ZrTiAg (space group P4/nmm) by r²SCAN-L -> ΔEf -0.04 eV/atom
ordered W0.25Mo0.75S2 (space group P-6m2) by r²SCAN -> calculated E_gap 1.00 eV
PtN2O2 (space group R-3m), +4.5% biaxial strain in the (0001) plane, other dimensions held by rev-vdW-DF2 -> calculated minimum direct band gap 1.651 eV
bct Si (space group I4/mmm) by r²SCAN -> length of lattice vector a 6.649 Å, cell parameter along the c axis 3.841 Å, crystal density 2.197 g cm⁻³, average nearest-neighbor distance 2.342 Å; vs experiment: Si (Fd-3m): density = 2.3 g/cm³ (bulk)
ordered LiGaSe0.5S0.5Te (space group P1) by HSE -> calculated E_gap 2.87 eV
KBe2BO3F2 (space group R32), -2.25% biaxial strain in the (10-10) plane by r²SCAN -> lowest zone-center optical phonon frequency (negative if imaginary) 74.26 cm⁻¹, mean clamped-ion dielectric constant 2.178, mean long-wavelength refractive index 1.476; vs experiment: unstrained KBe2BO3F2 (R32): refractive index = 1.492 (at 400 nm, in the basal plane)
Ga5AlP4As2 (space group P3m1), -1% uniaxial strain along [11-20] by HSE -> cell volume per atom 21.4 Å^3/atom
AlRuPdIn (space group F-43m) by GGA-PBEsol -> cell volume per atom 15.1 Å^3/atom
AlSeH (space group P1), on the lattice of GaSeH by HSE06+D3(BJ) -> lowest zone-center optical phonon frequency (negative if imaginary) 63.30 cm⁻¹
MgSc2GeN4 (space group I-42m), on the lattice of MgSc2SiN4 by r²SCAN -> lowest zone-center optical phonon frequency (negative if imaginary) 238.3 cm⁻¹, mean clamped-ion dielectric constant 5.478, mean long-wavelength refractive index 2.341, birefringence n∥ − n⊥ relative to the optic axis 0.028
AsP3 (space group R3) by HSE -> calculated minimum direct band gap 2.137 eV
K2TeS3 (space group Cc), on the lattice of Ag2TeS3 by rev-vdW-DF2 -> calculated E_gap 1.12 eV
Nb2WZn (space group P4/mmm) by r²SCAN+SOC -> cell volume per atom 16.5 Å^3/atom
BaO (space group P6_3mc) by r²SCAN -> length of lattice vector a 4.469 Å, cell parameter along the c axis 11.29 Å, crystal density 5.217 g cm⁻³, average nearest-neighbor distance 2.562 Å, shortest interatomic distance involving Ba 2.537 Å; vs experiment: BaO (rock salt, Fm-3m): density = 5.992 g/cm³ (298 K, X-ray density)
Zr2RuRh (space group Fm-3m) by MS-PBEl -> ΔEf -0.73 eV/atom
ordered CdS0.25Se0.5Te0.25 (space group R3m), -2% biaxial strain in the (10-10) plane by Stillinger-Weber (force field) -> lowest zone-center optical phonon frequency (negative if imaginary) 44.83 cm⁻¹